Computed values

With LDA, we obtain for NbMoRhAl [P4mm, tetragonal] a computed band gap of 0.00 eV.
With PBEsol+D3, we obtain for In4As2PSb [I-4, tetragonal] ((001) in-plane biaxial strain of +2%) a computed band gap of 0.00 eV.
Calculations on V2Pd [Fmmm, orthorhombic] with HSE12s yield a computed band gap of 0.00 eV.
With HSE, we obtain for In2Al4P5Sb [P3m1] a computed band gap of 1.04 eV.
Calculations on Zn8SeTe7 [P3m1, trigonal] (-3% (10-10) biaxial strain, out-of-plane dimension fixed) with DD-r2SCANH yield a computed band gap of 1.91 eV.
Calculations on CsLaHgBr6 [P312, trigonal] (1 GPa) with HSEsol yield a computed band gap of 3.14 eV.
With HSE, we obtain for potassium aluminate [C2, monoclinic] a computed band gap of 5.03 eV.
With HSE06+D3, we obtain for BSF [P21/m, monoclinic] a computed band gap of 4.14 eV.
Calculations on BiAsSe [C2/m, monoclinic] (1.5 GPa) with HSE06+D3(BJ) yield a computed band gap of 0.00 eV.
With LDA, we obtain for Cd2Zn3S2Se3 [Imm2, orthorhombic] ((001) in-plane biaxial strain of +1.5%) a computed band gap of 0.77 eV.
Calculations on Cd3ZnS4 [P-43m, cubic] (3 GPa) with WC yield a computed band gap of 1.21 eV.
Calculations on Ga3AlPSb3 [Amm2, orthorhombic] with LDA yield a computed band gap of 0.00 eV.
With DD-RSH-CAM+SOC, we obtain for YInGe2O7 [C2, monoclinic] a computed band gap of 6.65 eV.
Calculations on monoclinic cobalt diarsenide (+1% uniaxial strain parallel to [010]) with LDA (remark: doubtful: the k-points may have missed a band edge, or a crossing of bands) yield a computed band gap of 0.16 eV. In experiments on unstrained CoAs2 (P21/c), the band gap is 0.35 eV (thermal gap, approximate).
Calculations on BiAlO3 [R-3] with HSE yield a computed band gap of 4.11 eV.
With HSE, we obtain for TaPtAl [F-43m, cubic] (-2.4% uniaxial strain parallel to [110]) a computed band gap of 0.85 eV.
With DD-PBE0, we obtain for CdCl3 [C2, monoclinic] a computed band gap of 5.84 eV.
With HSEsol, we obtain for Pd7Sn [Fm-3m] a computed band gap of 0.00 eV.
Calculations on LiAgAl2Se4 [I-42m, tetragonal] (+5.4% shear deformation between [110] and [001]) with GGA-PBEsol yield a computed band gap of 1.47 eV.
With HSEsol+SOC, we obtain for Ge5SSe3Te [R3m, rhombohedral] (1.5 GPa) a computed band gap of 0.48 eV.
With AM05, we obtain for NaCl-type strontia (16 GPa) a computed band gap of 3.08 eV. When SrO (Fm-3m) at ambient pressure is measured, the band gap is 5.7 eV.
With DD-PBE0, we obtain for RbVCl6 [R-3, rhombohedral] a computed band gap of 2.45 eV.
With r2SCAN+SOC, we obtain for PtAl5 [P-3m1, trigonal] a computed band gap of 0.00 eV.
Calculations on Cu3AuSn4Sb4 [P-43m] with r2SCAN+rVV10 yield a computed band gap of 0.00 eV.
Calculations on Ca2Pt2Ga [C2/m, monoclinic] with BEEF-vdW yield a computed band gap of 0.00 eV.
Calculations on Li2CdPbO4 [I-42m, tetragonal] with r²SCAN yield a computed band gap of 1.12 eV.
Calculations on Hf2Ru [I4/mmm] (on the lattice of Ti2Ru) with SCAN yield a computed band gap of 0.00 eV.
Calculations on SrMg2As2 [P-3m1, trigonal] (+4.5% uniaxial strain parallel to [0001]) with B3LYP yield a computed band gap of 2.58 eV.
With HSE06+D3(BJ), we obtain for Ge4S7Te [Pm, monoclinic] (keeping the Hf4S7Te lattice) a computed band gap of 0.00 eV.
With HSE12, we obtain for Heusler Co2MnGa (+1.6% uniaxial strain parallel to [110]) a computed band gap of 0.00 eV. Experimentally, unstrained Co2MnGa (L2_1 full Heusler, Fm-3m) has a band gap of 0 eV (metallic, no gap).
Calculations on Au2ZnSnTe4 [I-42m, tetragonal] (keeping the Ag2ZnSnTe4 lattice) with HSE yield a computed band gap of 0.00 eV.
Calculations on Au2Ga2SeS3 [Cm, monoclinic] with SCAN yield a computed band gap of 1.79 eV.